Computed values

When Mo2TeSe3 [Pm] is calculated with HSE06, the computed band gap is 0.10 eV. In experiments on Mo2TeSe3 (alloy, P63/mmc), the optical gap is 1.42 eV (1 layer, photoluminescence peak). We ran r²SCAN+rVV10 shifted to the HSE06 gap on C3H9Br3P2 [P21/c] and found that its refractive index at 589 nm (at 7° from a) is 1.93, its refractive index at 589 nm (nearly perpendicular to the ab plane) is 2.11 and its refractive index at 589 nm (along b) is 2.23. We ran r²SCAN on orthorhombic CuCNH₂S₂ [P2₁2₁2₁] and found that its gap slope with pressure is -27.7 meV/GPa, its computed gap slope with log volume is 0.81 eV, its computed least direct gap slope with log volume is 0.72 eV and its hydrostatic bulk modulus is 29.1 GPa. When triclinic CoCrV₄O₁₂ [P1] is calculated with r²SCAN+U, the hole mass (at 11° from c) is 1.6 m_e, the hole mass (at 18° from the normal to the bc plane) is 6.5 m_e and the hole mass (normal to the ac plane) is 31 m_e. When tetragonal YZrSb [P4/nmm] is calculated with r²SCAN+rVV10, the magnetic moment is 0.17 μB/atom. When HfRhAl [P-62m] is calculated with r²SCAN, the quadrupole coupling size (Al) is 3.23 MHz and the highest NQR line (Al) is 0.959 MHz. We ran r²SCAN+U on trigonal CeCrSbO₆ [P3̄1c] and found that its energy above hull is 40 meV/atom and its density is 6.04 g/cm³. When tetragonal SrPt₂GeSi [P4/nmm] is calculated with r²SCAN, the states at Fermi level with spin-orbit coupling is 0.42 per eV per atom. We ran r²SCAN+rVV10 on tetragonal Rb₂Yb₂SbP [P4mm] and found that its mean Bader charge (Rb) is 0.71 e, its mean Bader charge (Yb) is 1.28 e, its mean Bader charge (Sb) is -1.95 e and its mean Bader charge (P) is -2.03 e. We ran HSE06 on orthorhombic TlBa₂DyS₅ [Cmc2₁] (remark: 4f levels left out) and found that its computed band gap is 1.69 eV. When tetragonal La₂AgZn₃Sn₄ [P4̄m2] is calculated with r²SCAN, the permittivity at 633 nm (ε1) is -1.6 and the permittivity at 633 nm (ε2) is 25. When monoclinic K₃Cu₈Te₂S₄ [C2/m] is calculated with r²SCAN, the field gradient Vzz (Te) is -12.2 ×10²¹ V/m² and the field gradient's asymmetry (Te) is 0.45. We ran r²SCAN on rhombohedral ScMgAu₄Al₂ [R3̄m] and found that its resistivity times mean free path along worst axis is 13.0 ×10⁻¹⁶ Ω m². When tetragonal La₂Pt₄CuAs₃ [P4̄m2] is calculated with r²SCAN, the mean Bader charge (La) is 1.67 e, the mean Bader charge (Pt) is -0.80 e, the mean Bader charge (Cu) is 0.13 e and the mean Bader charge (As) is -0.10 e. When trigonal TlPmMgBr₆ [P3̄1c] is calculated with r²SCAN+rVV10, the formation energy is -1.70 eV/atom. When trigonal CoAs₂O₆ [P3̄1m] is calculated with r²SCAN+U, the Neel temperature is 19 K, the mean field temperature is 26 K, the Curie Weiss temperature is -27 K, the magnon bandwidth is 4.6 meV, the fastest magnon speed is 3.1 km/s and the slowest magnon speed is 2.2 km/s. In the lab, CoAs2O6 (P-31m) shows a Néel temperature of 20 K. We ran r²SCAN on orthorhombic Co₂HfSi [Cmcm] and found that its mean Bader charge (Co) is -0.66 e, its mean Bader charge (Hf) is 1.61 e and its mean Bader charge (Si) is -0.28 e. When orthorhombic Ag₃VF₈ [C222] is calculated with r²SCAN, the volume is 17.8 Å³/atom. We ran r²SCAN on argyrodite Li₆O(PO₄)Cl and found that its mean Bader charge (Li) is 0.90 e, its mean Bader charge (P) is 3.86 e, its mean Bader charge (O) is -1.67 e and its mean Bader charge (Cl) is -0.91 e. We ran HSE06 on monoclinic Pd₄BiP [P2₁/m] and found that its computed band gap is 0.00 eV. When hexagonal Sc₃Ir₃Ge₂Si [P6̄2m] is calculated with r²SCAN, the mean interband ε2 from 800 to 2500 nm is 16. We ran r²SCAN on MgRh2Al10 [Cmcm] and found that its mean Bader basin volume (Mg) is 6.7 Å³, its mean Bader basin volume (Rh) is 36.6 Å³ and its mean Bader basin volume (Al) is 12.6 Å³. We ran r²SCAN on tetragonal BaGa₄Ge₃ [P4/mmm] and found that its electrons per atom (filled shells, Ge 4s) is 1.4, its band centre from the Fermi level (filled shells, Ge 4s) is -8.67 eV, its electrons per atom (filled shells, Ge 4p) is 2.8 and its band centre from the Fermi level (filled shells, Ge 4p) is -3.63 eV. We ran r²SCAN+rVV10 on K2Hg2Br5 [C2/m] and found that its states at the Fermi level is 0.074 per eV per atom.